DFT results

Task: estimate the r2SCAN0 result for SnHg2ZnTe4 (Pmm2).
Answer: volume 35 Å³/atom

Task: estimate the vdW-DF-cx result for Mo4CuPt3 (Amm2) (remark: doubtful: it includes the strain energy of another functional's geometry).
Answer: energy of formation -0.2 eV/atom

Task: estimate the PET-OMat-S (machine-learned potential) result for anatase-type tin dioxide (remark: without LO-TO splitting).
Answer: top optical phonon 699 cm-1
In experiments on SnO2 (rutile, P42/mnm), the highest zone-centre phonon is 779.5 cm⁻¹ (powder, 80 K, Raman spectroscopy).

Q: What does HISS give for Ti6CuTe2 (P-62m) (remark: doubtful: the average over energy may be far from the value at the Fermi level itself, and can even change the other way)?
A: The density of states within about 0.2 eV of the Fermi level is 0.303 states/eV per atom.

Q: What does HSEsol give for Ti4Zr4Bi3Sb (Amm2)?
A: The density of states within about 0.4 eV of the Fermi level is 0.656 states/eV per atom.

Q: What does PBEsol give for NbWAu2 (Pmmm)?
A: The lowest optical phonon at the zone centre (negative if imaginary) is 79.21 cm⁻¹.

Task: estimate the r2SCAN result for Ta2NiPdAl2 (C2/m).
Answer: energy of formation -0.5 eV/atom

Q: What does PBEsol give for Ga3AlPSb3 (R3m)?
A: The lowest optical phonon at the zone centre (negative if imaginary) is 38.10 cm⁻¹.

Task: estimate the r2SCAN result for HfZr2SiC4 (P3m1) (+0.75% biaxial strain in the (11-20) plane).
Answer: lattice constant a 3.475 Å, lattice constant c 11.52 Å, density 6.068 g/cm³, mean distance to the nearest neighbour 2.077 Å, shortest distance from Si to its first shell of neighbours 1.898 Å and longest distance from Si to its first shell of neighbours 2.102 Å

Q: What does PET-OMAD-S (machine-learned potential) give for ordered Sn0.2Si0.3Ge0.5 (R3m)?
A: The elastic constant C44 is 26.64 GPa, the Poisson's ratio (Hill average) is 0.286, the Vickers hardness (empirical estimate) is 4.665 GPa, the longitudinal speed of sound in a polycrystal is 4.661 km/s, the transverse speed of sound in a polycrystal is 2.553 km/s and the elastic Debye temperature is 293.8 K.

Q: What does LDA give for Mg2ZnCdSe4 (Cm)?
A: The volume is 25 Å³/atom.

Task: estimate the MACE-MPA-0 (machine-learned potential) result for CoNi3 (R-3m) (under biaxial strain of +0.8% in the (0001) plane).
Answer: lowest optical phonon at the zone centre (negative if imaginary) 106.5 cm⁻¹

Q: What does optB88-vdW give for Ta2Nb2CN3 (Amm2)?
A: The density of states within about 0.2 eV of the Fermi level is 0.414 states/eV per atom.

Q: What does PBEsol give for Zn4Pt2GaSi (P-6m2)?
A: The energy of formation is -0.4 eV/atom.

Task: estimate the PBEsol result for FeIr7 (Fm-3m) (at a pressure of 15 GPa) (remark: not the ground state).
Answer: lowest optical phonon at the zone centre (negative if imaginary) 97.95 cm⁻¹

Q: What does PET-OMAD-S (machine-learned potential) give for Mg4IrRhSn2 (P-6m2) (remark: without LO-TO splitting)?
A: The top optical phonon is 296 cm-1.

Task: estimate the HSE06 result for Mg4Zn3O7 (I4/mmm) (under biaxial strain of -4.5% in the (001) plane).
Answer: calculated smallest direct gap 4.679 eV

Task: estimate the EAM (force field) result for Ni7Al (I4/mmm).
Answer: elastic constant C44 126.2 GPa, Poisson's ratio (Hill average) 0.317, longitudinal speed of sound in a polycrystal 5.759 km/s, transverse speed of sound in a polycrystal 2.979 km/s and elastic Debye temperature 447.1 K

Q: What does LDA give for Ir2Ni (P-3m1)?
A: The density of states within about 0.4 eV of the Fermi level is 1.291 states/eV per atom and the largest spin moment on one atom is 0.002 μB.

Task: estimate the HSE06 result for Na3InI2Cl4 (P-1) (under biaxial strain of +2% in the (001) plane) (remark: without LO-TO splitting).
Answer: top optical phonon 219 cm-1

Task: estimate the LDA result for Ca6ZrSe8 (Fm-3m) (under biaxial strain of +2.4% in the (111) plane).
Answer: calculated band gap 1.4 eV

Task: estimate the SevenNet-l3i5 (machine-learned potential) result for Ir4N (Pm-3m).
Answer: lowest optical phonon at the zone centre (negative if imaginary) -57.83 cm⁻¹

Q: What does r2SCAN give for SrMgZn2Ge2 (P-3m1)?
A: The volume is 21 Å³/atom.

Q: What does LDA give for Rb2SeCl6 (Fm-3m)?
A: The volume is 25 Å³/atom.
Measurements on it find a volume of 27.59 Å³/atom (diffraction).